Simulation summary

r2SCAN gives zircon-type hafnium silicate (temperature: 300) a lattice thermal conductivity along the most conductive direction at 300 K (BTE, r2SCAN) of 22.22 W/(m·K), a lattice contribution to the thermal conductivity at 300 K (directional average, single isotope per element, r2SCAN + BTE) of 20.42 W/(m·K), a proportion of heat-carrying phonon scattering due to four-phonon interactions in an r2SCAN BTE calculation at 300 K of 3.2 %, a Λ at κ_cum/κL = 0.5 (r2SCAN phonon BTE, 300 K) of 88.6 nm, a lattice thermal conductivity κa at 300 K from r2SCAN BTE calculations of 19.32 W/(m·K) and a lattice thermal conductivity along the b axis at 300 K (BTE, r2SCAN) of 19.32 W/(m·K). As measured, it has a thermal conductivity of 11 W/(m K) (polycrystal, 295 K).

r2SCAN gives indium monosulfide in P31m an atomic volume of 25.8 Å³ per atom. Experiment gives InS (Pnnm) a volume of 23.29 Å³/atom (diffraction).

a model fitted to full electron-phonon transport (PBEsol, on bands fitted to HSE06's, with spin-orbit coupling) gives MgIn2SiP4 in I-42m (carriers: electrons) an optimized power factor S²σ for electron doping (directional mean, model calibrated on full matrix elements) of 18 μW/(cm K²).

r2SCAN+rVV10 predicts that a (100)-oriented surface of sodium bismuth selenide NaBiSe2 in Fd-3m has an IP of 5.04 eV.

r2SCAN+rVV10 gives Ba2TiNb2WO12 in P1 a net spin moment of 0.00 μB per atom.

r2SCAN gives orthorhombic palladium diselenide in Pbca a modulus of rigidity (G) of 19 GPa and an elastic modulus (E) of 49 GPa.

PBEsol, with HSE06's band energies predicts that boron nitride in P-6m2 (carriers: holes) has a hole mobility along the highest-mobility axis (full matrix elements) of 220 cm² V⁻¹ s⁻¹, an ab-plane hole mobility μh for tetragonal, trigonal or hexagonal symmetry of 220 cm² V⁻¹ s⁻¹, a c-axis hole mobility (tetragonal, trigonal or hexagonal crystal) of 6 cm² V⁻¹ s⁻¹, a hole weighted mobility μw (mobility × DOS mass^(3/2)) of 2100 cm² V⁻¹ s⁻¹, a momentum relaxation time τm for holes of 130 fs and an absolute value of the Seebeck coefficient S at p = 10¹⁸ cm⁻³ (p-type, same model) of 670 μV K⁻¹.

r2SCAN predicts that NiAlSi in P4/nmm has an energy width ΔE of the transparent range above the lowest plasmon resonance of 0.00 eV, a hyperbolic window width ΔE of 0.00 eV, a CIELAB chroma of 23, a CIE L* of 61, a redness (a*) of 6 and a CIE b* of -22.

r2SCAN, Reuss's bound at 300 K predicts that BeBO3 in P21/c has a Reuss bulk modulus KR at 300 K (r2SCAN) of 58.4 GPa.

r2SCAN gives intermetallic HfMnCo4 in F-43m a theoretical density of 10.12 g/cm3, an energy above the convex hull of competing phases of -23 meV atom⁻¹, an E_coh of 5.01 eV per atom and a DOS(EF) of 1.07 per eV per atom.

r2SCAN gives the mercurous molybdate(111) surface in P21/c an E_surf of 0.21 J/m2.

r2SCAN predicts that intermetallic CaY2Cu15 in P6/mmm has a B0 of 116 GPa.

isotropic Eliashberg theory in r2SCAN predicts that Ir9Si5 in P-3m1 has a Tc (isotropic Migdal–Eliashberg) of 1.4 K.

r2SCAN+rVV10 gives the rubidium thallium indium selenide RbTlIn2Se4 in P4/nbm a modulus of rigidity (G) of 17 GPa and an elastic modulus (E) of 42 GPa.

r2SCAN+U predicts that molybdenum(III) oxide in P-31c has a theoretical density of 6.70 g/cm3 and an energy above the convex hull of competing phases of 51 meV atom⁻¹.

r2SCAN predicts that the cerium palladium oxide CePd6O8 in Pm-3 has an E_form of -1.18 eV per atom.

r2SCAN gives a (31-1)-oriented surface of uranium vanadium carbide U2V2C3 in C2/m an E_surf of 1.75 J/m2.

r2SCAN gives AgInTe2 in I-42d (temperature: 300) a c-axis κ_lat at 300 K from first-principles Boltzmann transport (r²SCAN) of 2.04 W/(m·K). When it is measured, the thermal conductivity is 1.55 W/(m K) (chalcopyrite).

r2SCAN gives the intermetallic ScPtCd(130) surface in Cmcm an E_vac − EF of 3.78 eV.

r2SCAN gives the thorium germanide Th3Ge2 in P4/mbm an E_form of -0.75 eV per atom.

HSE06 predicts that BeH2 in I-42d has a calculated min. direct gap of 7.09 eV, a theoretical density of 0.75 g/cm3 and an energy above the convex hull of competing phases of -71 meV atom⁻¹. Measurements on BeH2 (amorphous) find a density of 0.65 g/cm³ (298 K).

r2SCAN+rVV10, for the best-conducting or the mean polarisation predicts that Ba2SrLaZr2Ti2N8 in P4mm has a ħω_p of the lowest plasmon (most conductive polarisation or polarisation average) of 1.00 eV.

r2SCAN predicts that a (112)-oriented surface of hafnium aluminum silicide HfAl2Si in I4/mmm has an E_surf of 1.26 J/m2.

r2SCAN+rVV10 predicts that GeTe4 in I-42d has a B0 of 16 GPa.

r2SCAN+rVV10 predicts that the magnesium beryllium telluride MgBe7Te8 in F-43m has a theoretical density of 4.84 g/cm3, an energy above the convex hull of competing phases of 48 meV atom⁻¹ and an E_coh of 3.55 eV per atom.

r2SCAN predicts that lithium niobite in R3m has a B0 of 162 GPa.

HSE06+D3 predicts that HgI2 in Cmce has a calculated bandgap of 2.38 eV. In the lab, HgI2 (tetragonal, P42/nmc) shows a band gap of 2.13 eV (298 K).

r2SCAN gives ordered Cd0.5Zn0.5As2 in Pc an E_form of -0.17 eV per atom.

r2SCAN gives the strontium lanthanum oxide Sr21La6O26 in Fm-3m an E_form of -2.88 eV per atom.

r2SCAN predicts that Cs4NiPdSbP3 in P21/m has an ε_elec from r2SCAN of 7.13.

r2SCAN+rVV10 gives the bismuth telluride Bi4Te in P3m1 a theoretical density of 9.20 g/cm3, an energy above the convex hull of competing phases of 32 meV atom⁻¹, an E_coh of 2.58 eV per atom and a DOS(EF) of 0.126 per eV per atom.

r2SCAN gives Cs2SrGeO4 in P21/c a calculated min. direct gap of 4.19 eV.